Calculated properties

[DFT (PBEsol)] ZnVO₃ in No. 63: computed band gap = 0.67 eV
[LDA (VWN)] Nb2VCN2 in I4mm: computed band gap = 0.00 eV
[DFT (PBEsol)] AlInN₂ in No. 6: mean distance from the Al site to its 6 nearest neighbours = 2.112 Å
[DFT (PBE)] CdZnS₂ in No. 156, -2.4% (101̄0) biaxial strain: mean electron mass = 0.15 electron masses
[r2SCAN meta-GGA] α-Na₂MoO₄ (remark: without LO-TO splitting): top optical phonon = 910 cm⁻¹ [lab value: highest zone-centre phonon 888 cm⁻¹ (cubic spinel, powder, 300 K, Raman spectroscopy)]
[DFT (PBEsol)] HfZrC₂ in No. 166, shear strain of +3.6% between the [0001] and [11̄00] directions: mean distance to the nearest neighbour = 2.296 Å, shortest distance from Zr to its first shell of neighbours = 2.308 Å, longest distance from Zr to its first shell of neighbours = 2.372 Å
[PET-OMat-S (machine-learned potential)] VZr₂CN₂ in No. 71: bulk modulus = 227 GPa
[revPBE] CaLaNi₂S₆ in No. 225 (remark: doubtful: it includes the strain energy of another functional's geometry): energy of formation = -0.72 eV per atom
[SevenNet-0 (machine-learned potential)] TiVO₄, nanosheet, biaxially strained in plane by +1.6%: energy relative to the unstrained cell = 5.945 meV/atom, mean in-plane stress, positive in tension = 2.243 N/m
[DFT (PBEsol)] ZrTiGe₂ in No. 59, under 3 GPa: density of states within about 0.2 eV of the Fermi level = 0.389 states/eV per atom
[DFT (PBE)] zinc-blende ZnSe (remark: doubtful): mean electronic relative permittivity = 7.379, long-wavelength refractive index (mean over directions) = 2.716 [lab value: electronic permittivity 5.9 (cubic), refractive index 2.44 (in the infrared)]
[PBE+D3(BJ)] WReS2Se2 in P-6m2: volume = 18.7 Å³ per atom
[DFT (PBEsol)] In2ScAlN4 in Pm: volume = 13.8 Å³ per atom
[PBEsol+D3] SnSi₂O₆ in No. 5, uniaxial [100] strain of +3% (remark: without LO-TO splitting): top optical phonon = 1003 cm⁻¹
[DFT-LDA] NbTiSi2 in Cmmm: energy of formation = -0.50 eV per atom
[RPBE] GeSnC₂ in No. 160: volume = 15.4 Å³ per atom